Computed values

compound, symmetry, system, functional, calculated VBM–CBM gap [eV], observed
potassium chromium disulfide(11-20) surface, #164, thickness t = 7.2 Å, HSEsol, 1.43, -
CuBiSF2(100) surface, #63, thickness t = 3.8 Å, HSEsol, 3.72, -
La2AgCu(110) surface, #26, thickness t = 7.3 Å, BEEF-vdW, 0.00, -
BaAg2AlSe4(001) surface, #23, thickness t = 12.0 Å, HSE06, 0.00, -
TiTa2WN4, #156, -, r2SCAN, 0.00, -
anti-B-sesquioxide-type Mg3N2, C2/m, "(001) surface, 10.6 Å film", HISS, 1.02, bulk Mg3N2 (Ia-3): band gap = 2.8 eV
ScFe4Si2, P42/mnm, "(001) surface, 7.4 Å film", HISS, 0.00, -
Ti3Mo2, -, "thin (0001)-oriented layer, slab thickness ca. 9 Å, Miller indices {111} in the underlying cubic lattice, V substitution at the outermost Ti positions", MS0, 0.00, -
VRh2Pt(100) surface, #40, thickness t = 6.5 Å, HSE06, 0.00, -
Zr5In3(110) surface, #69, thickness t = 5.1 Å, HSE12, 0.00, -
YPd2Si, P63/mmc, "(10-10) surface, 3.7 Å film", HSE06, 0.00, -
PtZnIn(110) surface, #216, thickness t = 8.7 Å, HSE12s+SOC, 0.00, -